DFT results

| Crystal | Symmetry | System | Functional | Volume [Å³ per atom] | experiment |
|---|---|---|---|---|---|
| HgPbSTe | R3m, no. 160 | - | GGA-PBEsol | 33.6 | - |
| wurtzite-derived MgGeN2 | - | - | SevenNet-l3i5 (machine-learned potential) | 12.1 | - |
| Ru | Fm-3m, no. 225 | - | CHGNet 0.3.0 (machine-learned potential) | 14.0 | Ru (P63/mmc): volume 13.55 Å³/atom (diffraction) |
| Ga2PSb | P3m1 | - | GGA-PBEsol | 24.2 | - |
| ZrTi3O8 | P-4m2 | at 12 GPa | rigid-ion Morse (force field) | 11.5 | - |
| WZrN2 | P-3m1, no. 164 | - | MACE-MPA-0 (machine-learned potential) | 11.2 | - |
| Au2LiKS2 | Amm2, no. 38 | (001)-plane biaxial strain: +0.8% | PBE+D3(BJ) | 23.7 | - |
| SnRbCsI6 | F-43m, no. 216 | - | GGA-PBEsol | 42.4 | - |